{"compound": "ZrPtGe", "space_group": "No. 216", "method": "TM", "average volume per atom [Å³ per atom]": 19.3, "lab value": "ZrPtGe (Pnma): volume 16.91 Å³/atom (295 K, diffraction)"}
{"compound": "Tl2SnPbS3", "space_group": "No. 8", "method": "LC-ωPBE+SOC", "remark": "doubtful: it relaxed to a cell whose proportions differ from the given one's by over 8%", "average volume per atom [Å³ per atom]": 28.3}
{"compound": "indium vanadate", "space_group": "No. 63", "system": "(100) plane strained biaxially by -0.75%", "method": "DFT (PBEsol)", "average volume per atom [Å³ per atom]": 13.4, "lab value": "unstrained InVO4 (Cmcm): volume 13.53 Å³/atom (diffraction)"}
{"compound": "AuSBr", "space_group": "P-1", "method": "DFT (LDA)", "remark": "doubtful: it relaxed to a cell whose proportions differ from the given one's by over 8%", "average volume per atom [Å³ per atom]": 22.3}
{"compound": "calcium zirconate", "space_group": "No. 161", "method": "DFT (LDA)", "average volume per atom [Å³ per atom]": 12.7, "lab value": "CaZrO3 (Pm-3m): volume 12.99 Å³/atom (diffraction)"}
{"compound": "Ca2MgPd2", "space_group": "Immm", "method": "DFT (PBEsol)", "average volume per atom [Å³ per atom]": 22.0}
{"compound": "Rb5H4Cl", "space_group": "No. 71", "method": "hybrid DFT (HSE06)", "average volume per atom [Å³ per atom]": 29.8}
{"compound": "Pb3Sn2S3Se2", "space_group": "R3m", "system": "at 0.5 GPa", "method": "SevenNet-0 (machine-learned potential)", "average volume per atom [Å³ per atom]": 27.1}
{"compound": "Fr2AsOCl4F", "space_group": "No. 107", "system": "-1.6% axial strain in the [001] direction", "method": "HSEsol", "average volume per atom [Å³ per atom]": 28.1}
{"compound": "MgGe3S2Se2", "space_group": "No. 166", "method": "DFT (PBEsol)", "average volume per atom [Å³ per atom]": 20.1}
{"compound": "V3Pd2", "space_group": "No. 139", "method": "DFT (PBEsol)", "average volume per atom [Å³ per atom]": 13.6}
{"compound": "Sr6SnGeO2", "space_group": "No. 225", "method": "MS-PBEl", "average volume per atom [Å³ per atom]": 27.5}
{"compound": "Fe2Pd2Al", "space_group": "No. 166", "method": "DFT (r2SCAN)", "average volume per atom [Å³ per atom]": 13.6}
{"compound": "silicon carbide", "space_group": "No. 187", "system": "pressure: 1 GPa", "method": "BEEF-vdW", "average volume per atom [Å³ per atom]": 14.3, "lab value": "SiC (R3m) at ambient pressure: volume 10.33 Å³/atom (diffraction)"}
{"compound": "zinc-blende indium nitride", "method": "DFT (LDA)", "average volume per atom [Å³ per atom]": 15.4, "lab value": "InN (P63mc): volume 15.39 Å³/atom (diffraction)"}
{"compound": "Nb5Pt", "space_group": "No. 65", "method": "DFT (PBEsol)", "average volume per atom [Å³ per atom]": 17.0}
{"compound": "CdGa2S4", "space_group": "P-42m", "method": "HSE03", "average volume per atom [Å³ per atom]": 22.9, "lab value": "CdGa2S4 (I-4): volume 22.37 Å³/atom (diffraction)"}
{"compound": "CsRbPdF4", "space_group": "No. 47", "method": "SevenNet-l3i5 (machine-learned potential)", "average volume per atom [Å³ per atom]": 24.3}
{"compound": "Rb2LaBiTe4", "space_group": "No. 10", "method": "DFT (PBEsol)", "average volume per atom [Å³ per atom]": 38.8}
{"compound": "HgInSbSe", "space_group": "R3m", "method": "DFT (PBEsol)", "average volume per atom [Å³ per atom]": 32.0}
{"compound": "NbV3Ni2", "space_group": "No. 42", "method": "PET-OMat-S (machine-learned potential)", "average volume per atom [Å³ per atom]": 13.7}
{"compound": "lithium hexafluorozirconate", "space_group": "No. 162", "method": "SevenNet-l3i5 (machine-learned potential)", "average volume per atom [Å³ per atom]": 11.6, "lab value": "volume 11.09 Å³/atom (diffraction)"}
{"compound": "CdAlAsS", "space_group": "No. 160", "method": "MACE-MPA-0+D3(BJ) (machine-learned potential)", "average volume per atom [Å³ per atom]": 23.8}
{"compound": "Mo3B4", "space_group": "Immm", "method": "PET-OMAD-S (machine-learned potential)", "average volume per atom [Å³ per atom]": 9.5}